First-principles data

Formula, Space group, Case, Theory, Remark, Result, measured
HfGe3O8, Cc, -, HSE, -, total energy with respect to the P2-ordered phase 7.057 meV/atom, -
Al4Ni3Ag, P-4m2, "+1.6% uniaxial strain along [001], other dimensions held", HSE, -, computed VBM–CBM gap 0.00 eV, -
HfZrS3Se, "Cm, No. 8", -, rev-vdW-DF2, doubtful, electron band mass 0.56 mₑ, -
GaAlPSb, "P3m1, No. 156", -, DFT-LDA, -, volume per atom 24.0 Å^3/atom, -
Cr2Mn3Al, P4/mmm, at 5 GPa, r²SCAN, -, computed VBM–CBM gap 0.00 eV, -
Li4Zn3, "R-3m, No. 166", initialized in the C2/m phase, GGA-PBEsol, -, computed VBM–CBM gap 0.00 eV, -
Fe3Co3Pt2, "P4mm, No. 99", -, MACE-MPA-0 (machine-learned potential), without LO-TO splitting, ω_max(Γ) 241 cm-1, -
C4H6N6O3, "C2/c, No. 15", -, r2SCAN+rVV10, -, volume per atom 9.2 Å^3/atom, "volume 9.76 Å³/atom (100 K, diffraction)"
TiIr2, "Cmcm, No. 63", -, GGA-PBEsol, -, DOS within ~0.2 eV of EF 1.024 states/eV per atom, -
SrAg4Sn, "F-43m, No. 216", -, GGA-PBEsol, -, formation energy from the elements -0.26 eV/atom, -
AsSb, "Fm-3m, No. 225", -, RPA@r2SCAN, -, relative total energy (C2/m phase taken as zero) 83.85 meV/atom, -
InGaPSb, "P2221, No. 17", constrained to the InAlPSb lattice, r²SCAN, -, bulk modulus B0 58 GPa, -
CaIrO3-type magnesium metagermanate, -, P = 4 GPa, SCAN+rVV10, -, electron band mass 0.31 mₑ, -
ScWN3, "Pmc21, No. 26", -, GGA-PBEsol, -, density 7.677 g/cc; average nearest-neighbor distance ⟨dNN⟩ 1.915 Å; lattice parameter a 3.487 Å; b-axis length 5.775 Å; c 5.818 Å; mean distance d_avg of the 8 nearest atoms from the Sc site 2.384 Å, -
La2Pd4P3, I-4m2, -, GGA-PBEsol, without LO-TO splitting, ω_max(Γ) 382 cm-1, -
Mg2Ni2Ga3, C2/m, -, GGA-PBEsol, -, volume per atom 15.1 Å^3/atom, -